DFT results

HSE06 predicts that RbNaTeBr4Cl2 in C2 has a density of 3.039 g cm⁻³, an avg. NN distance rNN of 2.737 Å, a lattice constant a of 7.243 Å, a unit cell dimension b of 12.79 Å, a c-axis length of 7.400 Å and a conventional-cell β of 92.00 °.

PBEsol gives SrPtSi3 in I4mm a density of 6.710 g cm⁻³, an avg. NN distance rNN of 2.577 Å, a lattice constant a of 4.299 Å, a c-axis length of 9.825 Å and a mean Pt-site bond distance (CN = 5) of 2.421 Å. Measurements on SrPtSi3 (I4mm) find a = 4.313 Å (X-ray powder diffraction).